Calculated properties

TiCd (P4/nmm) was studied in r²SCAN, where its computed band gap equals 0.00 eV.

Within r²SCAN, Hg4CdSe5 (No. 82) is found to have a magnetic moment of 0.00 μB per atom.

Ba3La4O9 (No. 146) was studied in HSE06 with spin-orbit coupling where it matters, at 300 K, where its density-of-states mass of the electrons in HSE06 equals 0.56 mₑ.

Within HSE06, GaAl3O6 (R-3) is found to have a computed least direct gap of 6.94 eV. Measurements on GaAl3O6 (alloy, R-3c) find a band gap of 7.88 eV (film, XPS energy-loss onset).

SrFe2Sb2O8 (No. 14) (element: O, u: Fe 4) was studied in r2SCAN+U with 4 eV on Fe, where its energy of a vacancy of O in a face equals 1.45 eV.

CaNi2Si (P63/mmc) was studied in r²SCAN, where its density equals 4.61 g/cm³, its energy above competing phases equals -29 meV/atom, its cohesive energy equals 4.56 eV/atom and its states at Fermi level equals 0.54 per eV per atom.

Within r2SCAN+rVV10, the (001) Sr3Ga2O6 surface (No. 139) is found to have an ionization energy of 4.31 eV.

Sb3Te4 (No. 166) was studied in RPBE (remark: on (0001)), where its double layer's capacitance in RPBE equals 14.4 μF/cm² and its potential of zero charge in RPBE equals -0.55 V.

Sb on Te's site in Ag2CdSiTeS3 (Cm) was studied in the study of a defect (r2SCAN, against HSE06's band edges), where its defect's formation energy in mid-gap, under the growth that favours it equals 0.92 eV.

Within r²SCAN, the (011) Ti3GeO8 surface (No. 21) is found to have a surface energy of 0.99 J/m².

Within r²SCAN, Hf4Al2CN (No. 164) is found to have a volume of 16.1 Å³ per atom.

Within r2SCANh, TlBi7Ge6O24 (No. 146) is found to have a computed band gap of 2.88 eV.

Within HSE06, Zn3(AsO4)2 (P21/c) is found to have a formation energy of -1.45 eV per atom.

NdCuOTe (No. 129) was studied in HSE06, where its volume equals 20.0 Å³ per atom.

Within r2SCAN+rVV10, Y3Pd2Ag3 (No. 63) is found to have a volume of 21.3 Å³ per atom.

wurtsalt ZnZrN2 was studied in HISS, where its computed band gap by HISS equals 3.77 eV and its computed excess of the least direct gap over the band gap by HISS equals 0.81 eV.

Within r²SCAN, Sr2CaIrO6 (No. 14) is found to have a shear modulus of 59 GPa and a Young's modulus of 152 GPa.

Within a search for surface states (r2SCAN), SrCaGe (No. 62) is found to have a computed reach of empty surface states into the gap of 0.35 eV, a computed reach of filled surface states into the gap of 0.00 eV and a computed part of the gap that surface states fill of 0.35 eV.

Ca16Sn15AsO48 (P-1) was studied in r²SCAN, where its volume equals 12.3 Å³ per atom.

Within r²SCAN, TaW3B4 (No. 25) is found to have a shear modulus of 210 GPa and a Young's modulus of 523 GPa.

Within r2SCAN+rVV10, ScAlB4 (No. 65) is found to have a surface energy of the lowest termination of the easiest face of 2.13 J/m² and a work function of the lowest termination of the easiest face of 4.42 eV.

In3AlP4 (No. 121) was studied in r²SCAN, where its bulk modulus equals 74 GPa.

Within a hydrogen-like model (on r2SCAN's band mass), the Al_i defect in bixbyite indium oxide (No. 206) (remark: a hydrogen-like estimate) is found to have a defect's donor level by DD-RSH-CAM, below the conduction-band bottom of 0.03 eV and a defect's deepest level by DD-RSH-CAM, from the nearer band edge of 0.23 eV.

Within HSE06, Ac2OsO6 (No. 14) is found to have a computed band gap of 1.42 eV.